Computed values

PET-MAD-S 1.6 (machine-learned potential) predicts that Al<sub>4</sub>CuW (space group No. 139) has an atomic volume of 17.6 Å^3/atom.

r2SCAN+SOC predicts that Ag<sub>3</sub>GaSr (space group No. 107) has a formation energy per atom of -0.23 eV atom⁻¹.

r²SCAN predicts that NaBiOTe (space group P4/nmm) has a calculated band-gap energy of 0.50 eV.

N12 predicts that SnPb3STe3 (space group Pmm2) (remark: doubtful: the gap is so narrow that the bands may be inverted) has a hole effective mass (harmonic mean over directions) of 0.158 m₀.

SevenNet-l3i5 (machine-learned potential) gives BrF<sub>3</sub>PdTl<sub>2</sub> (space group No. 38) a bulk modulus K of 12 GPa.

Experimentally, ZrNi2Si2 (I4/mmm) has a volume of 13.61 Å³/atom (diffraction). optB86b-vdW predicts that ZrNi2Si2 (space group I4/mmm) has an atomic volume of 13.7 Å^3/atom.

Experiment gives GaN (P63mc) a band gap of 3.44 eV (direct). SCAN0 gives GaN (space group No. 136) a calculated E<sub>g</sub> (direct) of 4.074 eV.

PET-OMAD-S (machine-learned potential) predicts that CaLa<sub>3</sub>Pd<sub>2</sub>Zn<sub>4</sub> (space group No. 5) has a bulk modulus K of 63 GPa.

BEEF-vdW gives ordered In<sub>0.5</sub>Ga<sub>0.5</sub>Sb<sub>0.5</sub>As<sub>0.5</sub> (space group No. 9) an atomic volume of 30.3 Å^3/atom.

Experiment gives GeO2 (rutile, P42/mnm) a band gap of 4.68 eV (10 K, optical absorption). GGA-PBEsol gives GeO<sub>2</sub> (space group No. 40) a calculated band-gap energy of 3.67 eV.

GGA-PBEsol gives Sr2SiO4 (space group I4/mmm) an atomic volume of 11.9 Å^3/atom.

DFT-LDA gives C<sub>2</sub>F<sub>2</sub>InO<sub>6</sub>Rb<sub>5</sub> (space group No. 6) (remark: doubtful) an electron effective mass of 1.12 m₀.

optB88-vdW predicts that AlIr<sub>3</sub>Ta (space group No. 63) has a density of states within about 0.2 eV of the Fermi energy of 0.452 states/eV per atom.

vdW-DF2 predicts that CuHf<sub>4</sub>Zr (space group No. 123) has a density of states within about 0.2 eV of the Fermi energy of 1.165 states/eV per atom.

BEEF-vdW predicts that CN<sub>2</sub>Ti<sub>3</sub> (space group No. 71) has a density of states within about 0.2 eV of the Fermi energy of 0.379 states/eV per atom.

r²SCAN predicts that BaCuSe<sub>3</sub>Y (space group No. 63) (-1% (001) biaxial strain) has a distance from Se to its farthest first-shell neighbor of 2.834 Å and a perpendicular strain ε<sub>⊥</sub> along the (001) normal of 0.497 %.

HSE gives ordered Sr<sub>0.5</sub>Ca<sub>0.5</sub>Al<sub>2</sub>O<sub>4</sub> (space group No. 216) a calculated E<sub>g</sub> (direct) of 5.795 eV.

AM05 predicts that FLaS (space group No. 166) (remark: doubtful: it includes the strain energy of another functional's geometry) has a formation energy per atom of -3.04 eV atom⁻¹.

MACE-MPA-0 (machine-learned potential) gives CuAl2-type CuIn<sub>2</sub> (space group No. 140) (sheared by +4.5% between the [001] and [100] axes) a min. optical phonon freq. at Γ (imag. as negative) of 60.61 cm^-1.

PET-OMat-S (machine-learned potential) gives ordered Mg<sub>0.5</sub>Zn<sub>0.5</sub>Se (space group No. 160) (-3% (0001) biaxial strain) an atomic volume of 24.3 Å^3/atom.

GGA-PBEsol gives BeCd4STe4 (space group Imm2) an atomic volume of 29.3 Å^3/atom.

r²SCAN gives ZnAlPS (space group R3m) (-1% biaxial strain in the (10-10) plane) a calculated band-gap energy of 2.47 eV.

r²SCAN gives orthorhombic AgAlO<sub>2</sub> (uniaxial strain ε = +1.5% along [001]) a static dielectric constant of 9.0.

optB88-vdW predicts that ordered Cd<sub>0.75</sub>Zn<sub>0.25</sub>Se<sub>0.75</sub>Te<sub>0.25</sub> (space group No. 6) (-0.8% (010) biaxial strain) has a calculated E<sub>g</sub> (direct) of 0.599 eV.